Calculated properties

Q: What does DFT (r2SCAN) give for the (011) surface of HfTi2AlN (space group Cmcm)?
A: The electron work function is 3.75 eV.

Q: What does DFT (r2SCAN) give for SmPtAl(100) (space group Pnma)?
A: The electron work function is 2.68 eV.

Measurements on FeSn (hexagonal kagome (alternating Fe3Sn and Sn2 layers), P6/mmm) find a work function of 4.1 eV (film, (0001) face, secondary electron cut-off photoemission).
Q: What does DFT (r2SCAN) give for hexagonal iron monostannide(10$\bar{1}$0)?
A: The electron work function is 4.32 eV.

Q: What does DFT (r2SCAN) give for Pt$_{8}$Zn(0001) (space group R$\bar{3}$)?
A: The electron work function is 5.57 eV.

In experiments on NbSi2 (P6222), the work function is 4.18 eV (298 K).
Task: estimate the DFT (r2SCAN) result for the (10-13) surface of C40 NbSi2 (space group P6222).
Answer: electron work function 4.63 eV

Q: What does r²SCAN+rVV10 give for Lu$_{2}$ZrN$_{2}$(10$\bar{1}$1) (space group P$\bar{3}$m1)?
A: The electron work function is 3.02 eV.

Task: estimate the DFT (r2SCAN) result for BaW$_{24}$Al$_{4}$Ge$_{2}$B$_{24}$(001) (space group P$\bar{4}$2m).
Answer: electron work function 1.45 eV

Q: What does DFT (r2SCAN) give for Hf$_{2}$In(0001) (space group P6$_{3}$/mmc)?
A: The electron work function is 4.23 eV.

Task: estimate the DFT (r2SCAN) result for the (001) surface of Co15Ge4Si26 (space group C2/m) (no spin).
Answer: electron work function 5.01 eV

Task: estimate the DFT (r2SCAN) result for the (11-23) surface of Ti2CuAl3 (space group R-3m).
Answer: electron work function 4.20 eV

Q: What does DFT (r2SCAN) give for NbNi$_{2}$Cu(100) (space group I4/mmm) (no spin)?
A: The electron work function is 4.50 eV.

Q: What does DFT (r2SCAN) give for LiHfRh$_{4}$Ga$_{2}$(112) (space group P4/mmm)?
A: The electron work function is 4.30 eV.

Task: estimate the DFT (r2SCAN) result for the (001) surface plane of Nb2Al2GeSi (space group Pmma, #51).
Answer: electron work function 3.96 eV

Task: estimate the DFT (r2SCAN) result for ThNiCu$_{2}$(01$\bar{1}$8) (space group R$\bar{3}$m) (no spin).
Answer: electron work function 3.64 eV

Task: estimate the DFT (r2SCAN) result for the (101) surface plane of dititanium carbide (Ti$_{2}$C) (space group I4$_{1}$/amd).
Answer: electron work function 2.77 eV

Q: What does DFT (r2SCAN) give for Ti$_{5}$C$_{4}$O$_{2}$(001) (space group C2/m)?
A: The electron work function is 4.67 eV.

Q: What does DFT (r2SCAN) give for Pd$_{20}$In$_{4}$B$_{3}$(10$\bar{1}$2) (space group P$\bar{3}$m1)?
A: The electron work function is 4.54 eV.

Task: estimate the r²SCAN+rVV10 result for the (01-13) surface of Rh5CuIn6 (space group P-3m1).
Answer: electron work function 4.60 eV

Q: What does DFT (r2SCAN) give for the (0001) surface of Zr3Pt2N2 (space group P63/mmc)?
A: The electron work function is 3.74 eV.

Q: What does DFT (r2SCAN) give for Au$_{5}$Zn(131) (space group Cmmm)?
A: The electron work function is 5.05 eV.

Task: estimate the DFT (r2SCAN) result for LaGeSe(001) (space group P4/nmm).
Answer: electron work function 5.20 eV

Q: What does DFT (r2SCAN) give for the (001) surface of Ta2N3 (space group P-4m2)?
A: The electron work function is 5.05 eV.

Task: estimate the DFT (r2SCAN) result for ordered Ta$_{1.5}$Nb$_{0.5}$WRe$_{2}$(116) (space group I4/mmm).
Answer: electron work function 4.46 eV

Q: What does DFT (r2SCAN) give for TaW$_{2}$Pd(112) (space group P4$_{2}$/mmc)?
A: The electron work function is 4.33 eV.

Task: estimate the DFT (r2SCAN) result for wurtzite-kesterite Cu$_{2}$ZnGeO$_{4}$(010).
Answer: electron work function 4.16 eV

Q: What does DFT (r2SCAN) give for the (001) surface of Hf2RuPb (space group P4/nmm)?
A: The electron work function is 4.60 eV.

Task: estimate the DFT (r2SCAN) result for the (001) surface of Cu3Al2 (space group Cmcm).
Answer: electron work function 4.72 eV

Q: What does DFT (r2SCAN) give for the (112) surface of Nb5WOs2 (space group P-4m2)?
A: The electron work function is 4.00 eV.

Task: estimate the DFT (r2SCAN) result for the (210) surface of Mn2P (space group Pnma).
Answer: electron work function 4.33 eV

Q: What does DFT (r2SCAN) give for LaIrC$_{2}$(110) (space group P4$_{1}$)?
A: The electron work function is 3.05 eV.

Task: estimate the DFT (r2SCAN) result for NaCaPt$_{6}$Au$_{2}$B$_{2}$(10$\bar{1}$1) (space group P6/mmm).
Answer: electron work function 4.59 eV

Q: What does DFT (r2SCAN) give for the (01-11) surface of ZrCu2As2 (space group P-3m1)?
A: The electron work function is 4.29 eV.